Simulation summary

Formula  Space group  Case  Functional  Remark  Result  experiment
ReO3-type tungstia  -  neutral O vacancy defect (VO), periodic cell with 32 atoms  DFT-PBEsol  doubtful: the moment doesn't fit the electron count, so bands are partly filled on this k-mesh  cell spin magnetic moment 0.610 μB; largest single-site spin moment (m_max) 0.131 μB  -
CsInO2  No. 194  neutral native In interstitial (In_i), 32-atom cell, μi = μi(pure element)  PW91  doubtful: it includes the strain energy of another functional's geometry  E_form 7.49 eV  -
w-indium mononitride(11-20) surface  -  5.3-Å-thick slab  RPBE  -  electron affinity 4.57 eV  InN (P63mc): electron affinity = 5.7 eV
K2TaSbO6  P4/mmm  N substituting for O (next to 1 Sb and 1 Ta), 8.33% N  DFT-r2SCAN  -  computed largest Eg near the Fermi energy 0.533 eV  -
TiGeSi2O8  C2  -  DFT-r2SCAN  doubtful: the cell and its end members may not have kept one structure  enthalpy of mixing ΔH_mix from the C2221 end members GeSiO4 and TiSiO4 9.946 meV/atom  -
ordered Hf0.5Zr0.25Ti0.25O2  No. 111  -  PET-OMAD-S (machine-learned potential)  doubtful: the cell and its end members may not have kept one structure  enthalpy of mixing ΔH_mix from the Pban end members HfZrO4 and HfTiO4 -10.20 meV/atom  -
lanthanum hexaboride(111) surface  No. 221  4.8-Å-thick slab  DFT-r2SCAN  -  computed bandgap energy 0.34 eV  -
SnGeSb2Se5  No. 8  -  DFT-PBE  -  computed bandgap energy 0.00 eV  -
triclinic dimagnesium diborate  -  -  DFT-PBEsol  -  computed largest Eg near the Fermi energy 4.995 eV; computed energy gap between occupied and unoccupied states 4.995 eV  -
NbWSe4  No. 187  substitutional Sb impurity at the W site (SbW), 1-in-4 replacement  DFT (LDA)  doubtful  electronic density of states near the Fermi level (within about 0.4 eV) 0.542 states/eV per atom  -
ordered Si0.5Ge0.5(11-20) surface  No. 166  H-passivated thin film, t = 6.0 Å  DFT-PBEsol  -  computed bandgap energy 1.34 eV  Si0.5Ge0.5 (alloy, amorphous): optical gap = 1.45 eV (film, hydrogenated a-Si,Ge:H, about 50 at.% Ge, glow discharge, Tauc plot)
HgTe  F-43m  -  PET-OMat-S (machine-learned potential)  -  volume 37.1 Å^3/atom  volume = 33.70 Å³/atom (diffraction)
NaSn2As2(11-20) surface  No. 166  8.1-Å-thick slab  DFT-PBE  -  electron work function 4.44 eV  -
Sn4In3SbSe10  Pm  -  DFT-PBEsol  -  formation energy per atom -0.39 eV per atom  -
ordered W0.375Mo0.625N  No. 187  substitutional P impurity at the N site (PN) (site 4 of 4), x_P = 4.17%  DFT-PBEsol  -  electronic density of states near the Fermi level (within about 0.4 eV) 0.409 states/eV per atom  -
W3Ge2Si4  No. 12  -  rev-vdW-DF2  -  electronic density of states near the Fermi level (within about 0.4 eV) 0.175 states/eV per atom  -
Pb4TeS3  Pm-3m  -  MACE-MPA-0 (machine-learned potential)  doubtful: the cell and its end members may not have kept one structure  enthalpy of mixing ΔH_mix from the Fm-3m end members PbS and PbTe 70.23 meV/atom  -
magnesium monoxide(110) surface  No. 225  4.5-Å-thick slab  LAK  -  electron affinity 2.94 eV  MgO (rocksalt, Fm-3m): electron affinity = 0.85 eV (300 K)
AgTaS3(001) surface  No. 62  6.1-Å-thick slab  PET-OMat-S+D3(BJ) (machine-learned potential)  -  specific surface energy 0.31 J/m²  -
CaCl2  Fm-3m  (111) surface, 15.3 Å film  HSE06@PBE  -  electron affinity 1.82 eV  -
ordered Mg0.25Cd0.25Zn0.5O  No. 38  -  SevenNet-l3i5 (machine-learned potential)  -  Voigt–Reuss–Hill shear modulus 27.46 GPa; polycrystalline Young's modulus (Hill) 75.66 GPa  -
ordered Sn0.5Ge0.25Si0.25  No. 5  -  DFT-PBE  -  volume 29.0 Å^3/atom  -
Au2Cu5(100) surface  No. 12  8.7-Å-thick slab  DFT-PBE  -  electron work function 4.67 eV  -
fluorite CdF2  Fm-3m  (111) surface, 12.7 Å film  PET-MAD-S 1.6+D3(BJ) (machine-learned potential)  -  specific surface energy 0.62 J/m²  -
CoPtGeSi(100) surface  No. 31  8.7-Å-thick slab  optB86b-vdW  -  electron work function 4.93 eV  -
protactinium dicarbide(001) surface  No. 139  12.2-Å-thick slab  DFT-r2SCAN  -  electronic density of states near the Fermi level (within about 0.2 eV) 0.910 states/eV per atom  -
rutile titanium(IV) oxide(100) surface  -  11.5-Å-thick slab  DFT (LDA)  -  electron affinity 5.74 eV  TiO2 (rutile, P42/mnm): electron affinity = 3.9 eV (approximate)
ZrTiVN3  No. 156  substitutional Cl impurity at the N site (Cl_N) (next to 3 Ti and 3 V), x_Cl = 8.33%  DFT-PBEsol  -  a-axis lattice constant 3.086 Å; c lattice constant 7.535 Å; doped-site bond distance d_avg, averaged over the 6 nearest neighbours 2.417 Å; volume change per atom 5.273 %  -
ordered Sn0.5Ge0.5O2  No. 14  -  DFT-PBE  -  computed bandgap energy 0.74 eV  -
ordered In0.5Al0.5GaO3  No. 146  -  DFT-PBE  -  volume 10.5 Å^3/atom  -
ZrSnS4  No. 119  -  DFT-PBEsol  -  volume 26.3 Å^3/atom  -
Al4HfZrC5  No. 8  substitutional Hg impurity at the Al site (HgAl) (site 1 of 4), 1-in-12 replacement  DFT-PBE  -  substitutional energy 5.31 eV  -